DFT results

Within r²SCAN, CSiZr2 in P63/mmc, hexagonal is found to have a crystallographic density Dx of 5.698 g/cm^3, an avg. NN distance rNN of 2.445 Å, an a of 3.323 Å, a lattice parameter c of 13.56 Å and an average of the 3 shortest interatomic distances from the Zr site of 2.312 Å.

Within r²SCAN, Cr2TaW in Fm-3m, cubic is found to have a mean atomic volume of 14 Å^3/atom.

Within r²SCAN, AlZn2 in Fm-3m, cubic is found to have a mean atomic volume of 18 Å^3/atom.

Within WC, TaV5Sn6 in Immm is found to have a DOS near EF (about ±0.4 eV) of 0.757 states/eV per atom.

beta′-MoO3 in P21/c (+1% biaxial strain in the (001) plane) was studied in GGA-PBEsol, where its mean atomic volume equals 14 Å^3/atom. Measurements on unstrained MoO3 (P21/c) find a volume of 13.34 Å³/atom (diffraction).

Within DFT-LDA, C3MoSi2 in I-4m2, tetragonal is found to have a mean atomic volume of 11 Å^3/atom.

Within optB88-vdW, CoNi3Mn2 in P2/m (on the lattice of CoNi3Al2) is found to have a DOS near EF (about ±0.2 eV) of 0.885 states/eV per atom, a spin polarisation near the Fermi level of -10.23 % and a maximum spin magnetic moment on a single atom of 3.225 μ_B.

Within MACE-MPA-0 (machine-learned potential), CuInTiZr in P4mm, tetragonal is found to have a ΔEf of -0.2 eV/atom.

Within r2SCAN+rVV10, Ru6AlSi in P4/mmm is found to have a DOS near EF (about ±0.2 eV) of 1.544 states/eV per atom.

Within r²SCAN, Co2Ga2Ge in P-3m1, trigonal is found to have a mean atomic volume of 13 Å^3/atom.

SrAs2Se4 in P1 was studied in GGA-PBEsol, where its ΔEf equals -0.6 eV/atom.

N2Ta3 in R-3c, rhombohedral was studied in GGA-PBEsol (remark: without LO-TO splitting), where its ω_max(Γ) equals 633 1/cm.

Within HSE, Li2MgSb2Zn in P-4m2, tetragonal (remark: without LO-TO splitting) is found to have an ω_max(Γ) of 350 1/cm.

Within DFT-LDA, PbV3 in Cmcm, orthorhombic is found to have a calculated VBM–CBM gap of 0.0 eV. As measured, PbV3 (A15, Pm-3n) has a band gap of 0 eV (a metal, no gap).

BrI2LiNa2 in Cmcm, orthorhombic was studied in r2SCAN+D3(BJ) (remark: doubtful: it includes the strain energy of another functional's geometry), where its formation energy referenced to the I4/mmm phases of Na3BrI2 and Li3BrI2 equals 7.969 meV/atom.

LuScTe2BrCl in Pmm2 (-1.5% biaxial strain in the (001) plane) was studied in DFT-LDA, where its mean atomic volume equals 28 Å^3/atom.

HfRu3Zr2 in P4/mmm, tetragonal ([001] axis strained by -4.5%, remaining dimensions unchanged) was studied in GGA-PBEsol, where its calculated VBM–CBM gap equals 0.0 eV.

Within rev-vdW-DF2, Cu3Mg5 in Cmmm, orthorhombic (remark: doubtful: it includes the strain energy of another functional's geometry) is found to have a ΔEf of 0.0 eV/atom.

Within OFR2, AsNbRu in F-43m, cubic is found to have a mean atomic volume of 17 Å^3/atom.

inverse Heusler Fe2CoSi in F-43m was studied in AM05, where its mean atomic volume equals 11 Å^3/atom.

Within HSE, Br3ClFr2K2 in Pm, monoclinic is found to have a calculated VBM–CBM gap of 5.2 eV.

MgTe in P42/mnm, tetragonal (P = 0.5 GPa) was studied in GW (G0W0 from r2SCAN), where its calculated VBM–CBM gap equals 4.1 eV. In the lab, MgTe (zincblende, F-43m) at ambient pressure shows a band gap of 3.4 eV (direct, low temperature).

4H-SZn in P63mc, hexagonal (uniaxial strain ε = +1% along [0001]) was studied in r²SCAN, where its calculated smallest direct gap equals 2.698 eV. As measured, unstrained SZn (4H, P63mc) has a band gap of 3.85 eV.

Cd2Hg2ZnS5 in R3m was studied in PET-OMat-S (machine-learned potential), where its compression modulus equals 53 GPa.

BaMg2O3 in Immm, orthorhombic (P = 4 GPa) was studied in DFT-LDA, where its calculated VBM–CBM gap equals 3.1 eV.

HfN4V2W in Pmm2, orthorhombic (at the lattice parameters of HfNb2WN4) was studied in GGA-PBEsol, where its DOS near EF (about ±0.2 eV) equals 0.441 states/eV per atom.

Within PBEsol+D3(BJ)-ATM, F6KTa in Fm-3m, cubic is found to have a mean atomic volume of 23 Å^3/atom.

CaGeRh3Sn in P-6m2, hexagonal was studied in OFR2 (remark: doubtful), where its DOS near EF (about ±0.4 eV) equals 0.482 states/eV per atom.

cristobalite-type NOP in I212121, orthorhombic ((010) plane strained biaxially by +1%) was studied in GGA-PBEsol (remark: without LO-TO splitting), where its ω_max(Γ) equals 1262 1/cm.

Be4S2Se3Zn in Imm2, orthorhombic was studied in PET-MAD-S 1.6 (machine-learned potential), where its ΔEf equals -1.0 eV/atom.

Ge2NiRuSr in I-4m2, tetragonal ((001) plane strained biaxially by +1.5%) was studied in r²SCAN, where its strain along the (001) plane normal equals -1.948 %.

Within optB86b-vdW, BaAu2P2 in P21/m is found to have a calculated VBM–CBM gap of 0.0 eV.